DFT results

hybrid DFT (HSE06) gives tetragonal GaLiS4Zn2 (I-42m, #121) (pressurized to 10 GPa) a theoretical band gap of 4.21 eV.

DFT (r2SCAN) gives alpha-zinc chloride a density of 2.986 g/cm³, a mean distance to the nearest neighbour of 2.275 Å, a lattice constant a of 5.445 Å, a lattice constant c of 10.23 Å and a mean distance from the Zn site to its 4 nearest neighbours of 2.275 Å. When it is measured, the density is 2.91 g/cm³ (α) and a = 5.398, c = 10.33 Å (powder, X-ray diffraction).

optPBE-vdW gives tetragonal AlAuBaGa2 (I-4m2, #119) a volume of 23.3 Å³ per atom.

DFT (r2SCAN) predicts that BaPtZn2Si (I4mm) has a resistivity from phonons at 300 K (in the basal plane) of 30.47 μΩ cm, a resistivity from phonons at 300 K (along c) of 18.00 μΩ cm, an electron-phonon coupling constant λ of 0.420 and an electrons' mean free path at 300 K of 8.586 nm.

SevenNet-l3i5 (machine-learned potential) gives tetragonal Ba2HfSe4 (I4/mmm, #139) a bulk modulus of 48 GPa.

DFT (r2SCAN) predicts that hexagonal AlPt3 (P-6m2, #187) has a formation energy of -0.52 eV per atom. Measurements on AlPt3 (P4/mbm) find a formation enthalpy of -280 kJ/mol (quoted from the de Boer 1988 and Pretorius 1991 compilations).

PET-MAD-S 1.6 (machine-learned potential) gives zircon-type hafnium silicate (-3% [110] uniaxial strain) an energy relative to the unstrained cell of 5.092 meV/atom and a uniaxial stress, positive in tension of -5.040 GPa.

MACE-MPA-0 (machine-learned potential) gives monoclinic Ag2CaS2Se2Si (C2, #5) a volume of 22.8 Å³ per atom.

HISS gives hexagonal InNi3 (P63/mmc, #194) a density of states within about 0.2 eV of the Fermi level of 0.236 states/eV per atom, a spin polarisation near the Fermi level of -9.92 % and a largest spin moment on one atom of 0.815 μB.

MACE-MPA-0 (machine-learned potential) predicts that tetragonal Hf2Nb2Zn (I4/mmm, #139) has a volume of 19.1 Å³ per atom.

DFT (r2SCAN) predicts that Nb3CrC4 (Pm-3m) (+2% biaxial strain in the (001) plane, other dimensions held) has a net magnetic moment of 0.30 μB per atom.

DFT (PBEsol) gives orthorhombic zinc metatitanate (Pnma, #62) (remark: without LO-TO splitting) a highest zone-center phonon frequency of 755 cm⁻¹.

DFT-LDA gives hexagonal CaSnZn (P63mc, #186) (pressurized to 1 GPa) a density of states within about 0.2 eV of the Fermi level of 0.113 states/eV per atom.

DFT (PBEsol) predicts that monoclinic Hf2ScZr2 (C2/m, #12) has a bulk modulus of 91 GPa.

DFT (r2SCAN) predicts that orthorhombic Cd2S3SeZn2 (Amm2, #38) has a mean electron effective mass of 0.16 electron masses.

optB88-vdW gives AsSBr (P-1) (remark: without LO-TO splitting) a highest zone-center phonon frequency of 318 cm⁻¹.

rVV10 gives Zr3S2Se4 (P3m1) a mean electron effective mass of 0.54 electron masses.

hybrid DFT (HSE06) gives monoclinic scandium disilicate (P21/c, #14) a theoretical smallest direct gap of 6.933 eV.

DD-RSH-CAM gives trigonal Cu2GaO4Sc (P-3m1, #164) a theoretical smallest direct gap of 4.799 eV.

DFT (r2SCAN) predicts that ZrTiC2 (Pmmn) has a lattice constant a of 3.200 Å, a lattice constant b of 4.556 Å, a lattice constant c of 6.395 Å, a density of 5.810 g/cm³ and a mean distance to the nearest neighbour of 2.220 Å.

r²SCAN+D4 predicts that Ga2In3As3Sb2 (Imm2) has a volume of 28.3 Å³ per atom.

DFT (r2SCAN) gives hexagonal BrHSSr (P63mc, #186) a volume of 28.3 Å³ per atom.

hybrid DFT (HSE06) predicts that Ta2BeNb3 (R-3m) has a volume of 16.8 Å³ per atom.

DFT (PBEsol) predicts that monoclinic calcium triphosphide (C2/m, #12) has a lowest optical phonon at the zone centre (negative if imaginary) of 56.48 cm⁻¹.